Crystal; Symmetry; System; Functional; Remark; Result; expt.
CdClF; No. 129; -; HSE; -; calculated electronic band gap 3.82 eV; -
Sc2O; P-3m1; (10-11) surface; r²SCAN; -; surface formation energy 1.38 J m⁻²; -
ordered Cd0.25Zn0.75O; No. 215; -; perturbation theory (r2SCAN); -; ε_inf specified in the AMSET settings 5.2; -
YBO3; No. 63; -; r²SCAN; -; K_0 176 GPa; YBO3 (monoclinic pseudo-vaterite, C2/c): bulk modulus 164 GPa (high-pressure powder XRD)
AuPO4; No. 15; -; r²SCAN; -; "κ_lat along the a axis at 300 K from the phonon Boltzmann equation in r2SCAN 16.41 W/(m K); κ_lat,b (300 K, BTE, r2SCAN) 5.49 W/(m K); lattice thermal conductivity along [001] at 300 K obtained by solving the BTE with r2SCAN force constants 14.48 W/(m K); Λ_50 at 300 K (phonon BTE, r2SCAN) 68.8 nm; isotropic average of the lattice thermal conductivity tensor at 300 K without isotopic disorder (phonon Boltzmann equation, r2SCAN meta-GGA) 11.95 W/(m K); four-phonon scattering fraction for heat-carrying modes at 300 K from the Boltzmann transport equation with r2SCAN 21.7 %"; -
ZnTaO3; P-31m; -; r²SCAN; -; magnetization M 0.00 μB per atom; -
La5Si3N9; Cmce; -; r²SCAN; -; "volumetric mass density 6.14 g cm⁻³; energy relative to the most stable decomposition products -56 meV atom⁻¹; cohesion energy 6.10 eV atom⁻¹"; -
CoZn2; No. 141; -; r²SCAN; -; magnetization M 0.56 μB per atom; -
NaAgGa2O4; I-4; -; HSE; -; ΔE_f -1.59 eV atom⁻¹; -
Li2InAlTe4; No. 82; -; HSE06+D3; -; ΔE_f -0.75 eV atom⁻¹; -
ScGaO3; No. 12; -; PBE0; -; calculated electronic band gap 6.06 eV; -
KTbO2; No. 166; -; HSE; 4f levels left out; calculated electronic band gap 5.47 eV; -